{"formula": "Fe3Pt6MnNi2", "sg": "C2/m", "xc": "HSE12s", "remark": "not the ground state", "computed band gap [eV]": 0.00}
{"formula": "AgZn5", "sg": "P-62m", "case": "neutral boron interstitial, 36 atoms per supercell", "xc": "r2SCAN", "largest displacement of a host atom [angstrom]": 0.294}
{"formula": "CsGdS2", "sg": "P6_3/mmc", "case": "bismuth-on-sulfur substitution, 1 out of 16", "xc": "DD-r2SCANH", "computed E_gap (HOMO-LUMO) [eV]": 0.000, "largest atomic spin magnetic moment [μ_B]": 6.819}
{"formula": "SrMg2V2O8", "sg": "R3m", "xc": "DD-r2SCANH", "computed band gap [eV]": 5.55}
{"formula": "CaMgIn", "sg": "P4/nmm", "case": "(001) surface, 16.4 Å film", "xc": "r2SCAN", "mean nearest-neighbour (NN) spacing [angstrom]": 3.116, "slab thickness between the outermost nuclei [angstrom]": 13.82, "smallest interatomic separation [angstrom]": 3.031}
{"formula": "ZrNbNiP(0 1 0)", "sg": "P2_1/m", "case": "film 7.1 angstroms in thickness", "xc": "PBEsol", "electronic DOS in a window of about ±0.2 eV centered on the Fermi energy [states/eV per atom]": 0.997}
{"formula": "ZnTa2O6", "sg": "P4_2/mnm", "case": "bismuth-on-tantalum substitution, 1 out of 8", "xc": "PBEsol", "substitution energy [eV]": 7.52}
{"formula": "Zr3FeN", "sg": "Cmcm", "xc": "HSE06", "electronic DOS in a window of about ±0.2 eV centered on the Fermi energy [states/eV per atom]": 0.335}
{"formula": "SrPt3", "sg": "R-3m", "case": "neutral platinum vacancy (site 1 of 3), supercell size: 36 atoms, chemical potential limit: Sr-rich", "xc": "MACE-MPA-0 (machine-learned potential)", "formation energy [eV]": 0.94}
{"formula": "Sc3ZrO6", "sg": "P2_1/m", "xc": "r2SCAN", "lattice constant a [angstrom]": 8.511, "length of lattice vector b [angstrom]": 3.115, "c lattice constant [angstrom]": 8.738}
{"formula": "CdAt2", "sg": "R-3m", "case": "ultrathin sheet, thickness 1 layer", "xc": "LDA", "ionisation energy [eV]": 5.88}
{"formula": "HfZrNiSi3", "sg": "Pm", "xc": "r2SCAN", "electronic DOS in a window of about ±0.4 eV centered on the Fermi energy [states/eV per atom]": 0.623}
{"formula": "Fe5B2Si", "sg": "Fmmm", "case": "gallium-on-silicon substitution, 1 out of 4", "xc": "PBEsol", "lattice constant a [angstrom]": 7.719, "length of lattice vector b [angstrom]": 7.720, "c lattice constant [angstrom]": 10.13, "average nearest-neighbor distance at the 10-coordinate dopant site [angstrom]": 2.415, "ΔV/V (per-atom volumes) [%]": 1.033}
{"formula": "stannite Ag2ZnSnS4", "xc": "LDA", "V/N [A^3/atom]": 21.5}
{"formula": "Fe", "sg": "Fm-3m", "case": "(001) surface, 10.2 Å film", "measured": "Fe (Im-3m): work function 4.4 eV ((001) face, approximate value)", "xc": "vdW-DF-C09", "work function φ [eV]": 4.67}
{"formula": "In2Al5GeSb6", "sg": "P1", "case": "middle pair", "xc": "vdW-DF2", "remark": "doubtful: it includes the strain energy of another functional's geometry", "binding energy Eb of the defect pair (negative for attraction) [eV]": 0.165}
{"formula": "SrAg3Ga", "sg": "I4mm", "xc": "r2SCAN", "V/N [A^3/atom]": 22.7}
{"formula": "Ga2BAs2Sb(1 0 0)", "sg": "Imm2", "case": "film 3.9 angstroms in thickness", "xc": "HSE06", "computed band gap [eV]": 2.04}
{"formula": "YbPdZn", "case": "(001)-oriented film, ca. 8 Å thick, outermost ytterbium exchanged for cerium", "xc": "rev-vdW-DF2", "work function φ [eV]": 2.98}
{"formula": "CsZnAgS2", "sg": "Cmme", "measured": "band gap 2.12 eV (UV-vis diffuse reflectance)", "xc": "DD-RSH-CAM", "computed band gap [eV]": 3.91}
{"formula": "NaBaHgSb", "sg": "F-43m", "xc": "DD-PBE0", "computed largest energy gap near the Fermi level [eV]": 0.968, "computed E_gap (HOMO-LUMO) [eV]": 0.968}
{"formula": "BaCuNiF6", "sg": "C2", "xc": "r2SCAN", "magnetic moment per atom [μ_B/atom]": 0.33}
{"formula": "PdIn2(1 0 0)", "sg": "I4/mcm", "case": "film 9.8 angstroms in thickness", "xc": "HSE06", "computed band gap [eV]": 0.00}
{"formula": "ScZrZn2", "sg": "Fm-3m", "case": "neutral Zn-on-Sc antisite, 32-atom cell", "xc": "r2SCAN", "average displacement of first-nearest-neighbor atoms away from the defect site [angstrom]": -0.011, "largest displacement of a host atom [angstrom]": 0.116}
{"formula": "BaSbAsO6", "sg": "P312", "case": "(11-20) surface, 7.7 Å film", "xc": "HSE06", "computed band gap [eV]": 4.26}
{"formula": "BaPdP(11-20)", "sg": "P-6m2", "case": "film 10.4 angstroms in thickness", "xc": "LDA", "remark": "doubtful: it includes the strain energy of another functional's geometry", "surface energy σ [J/m2]": 1.01}
{"formula": "hexagonal perovskite Ba5Nb4O15", "case": "sodium-on-barium substitution (site 3 of 3), 1 out of 5", "xc": "r2SCAN", "substitution energy [eV]": 5.62}
{"formula": "Nb6CN2", "case": "(10-10)-oriented film, slab thickness of about 9 Å, indexed in the ordered cell, Nb atoms nearest the surface replaced with W", "xc": "HSE06", "computed band gap [eV]": 0.00}
{"formula": "Ti5TaCo6", "sg": "Cmmm", "xc": "PBEsol", "remark": "without LO-TO splitting", "top zone-centre optical mode [1/cm]": 308}
{"formula": "Ga16BiSe15", "sg": "P3m1", "xc": "LDA", "remark": "doubtful", "largest atomic spin magnetic moment [μ_B]": 0.141}
{"formula": "Sc3CoIn", "sg": "P6_3/mmc", "case": "iron-on-cobalt substitution, 1 out of 6", "xc": "HSE06", "electronic DOS in a window of about ±0.4 eV centered on the Fermi energy [states/eV per atom]": 0.596}
{"formula": "Nb3Mn8Ir", "sg": "P3m1", "case": "neutral niobium-on-manganese antisite defect (site 1 of 4), 36 atoms per supercell", "xc": "SOGGA", "electronic DOS in a window of about ±0.4 eV centered on the Fermi energy [states/eV per atom]": 1.241}